Computed values

[rev-vdW-DF2] stibnite Sb₂S₃ (space group Pnma, #62), +0.75% uniaxial strain along [001]: hole conductivity effective mass (directional harmonic mean) = 0.852 m0, energy relative to the unstrained structure = 0.181 meV atom⁻¹, uniaxial stress σ (positive in tension) = 0.328 GPa
[GLLB-SC] GaAl₇P₂As₆ (space group Pm, #6), -1% biaxial strain in the (100) plane: me* = 0.33 m0
[HSE06+D3] HfS₂Br₂ (space group C2/m, #12), +4.5% biaxial strain in the (001) plane, other dimensions held: computed lowest direct bandgap = 2.583 eV, direction-averaged in-plane stress σip (positive for tension) = 3.538 GPa
[DFT-LDA] Mg4Zn3O7 (space group R-3m): hole conductivity effective mass (directional harmonic mean) = 1.160 m0
[GGA-PBEsol] FeCo₂Ge₄ (space group C2/m, #12), +2.4% biaxial strain in the (001) plane: maximum first-shell bond length around germanium = 2.438 Å, out-of-plane strain ε⊥ for the (001) orientation = -1.805 %
[GW (G0W0@r2SCAN)] AgAu₃Ga₄O₈ (space group R-3m, #166), on the lattice of AgAu3In4O8: computed lowest direct bandgap = 0.975 eV
[GGA-PBEsol] Mg2NiGaO6 (space group R3), -1% biaxial strain in the (0001) plane: net magnetization = 0.10 μB/atom
[r2SCAN+D3(BJ)] Bi₂AsSe₂ (space group C2/m, #12), on the lattice of Sb2AsSe2: computed energy band gap = 0.00 eV
[r²SCAN] CdSiCl₆ (space group R-3, #148): mass per unit volume = 3.289 g/cm³, average nearest-neighbour interatomic distance = 2.279 Å, unit-cell parameter a = 6.096 Å, c lattice constant = 16.62 Å, mean first-shell distance at the Cl site = 2.224 Å
[HSE06+D3] C₈H₁₂N₄ (space group P-1, #2), +1.2% uniaxial strain along [001]: cell volume per atom = 9.5 Å^3/atom [expt.: unstrained C8H12N4 (P-1): volume = 9.86 Å³/atom (183 K, diffraction)]
[r²SCAN] AuCuFe2O4 (space group P-6m2): formation energy = -1.14 eV per atom
[LAK] CH₇N₇O₄ (space group Pc, #7), at 1 GPa: computed energy band gap = 2.47 eV
[MS2] ZrRuFeSn (space group F-43m, #216), on the lattice of ZrRuFeGe: computed energy band gap = 0.62 eV
[MS2] Au₃AgIn₅ (space group I-4m2, #119): density of electronic states g(E) within roughly 0.2 eV on either side of the Fermi level = 0.320 states/eV per atom
[GLLB-SC] CuCd2GaS4 (space group I-42m), -1% uniaxial strain along [001]: me* = 0.17 m0
[optB88-vdW] Pt₂Si₃ (space group P-4c2, #116): density of electronic states g(E) within roughly 0.4 eV on either side of the Fermi level = 0.401 states/eV per atom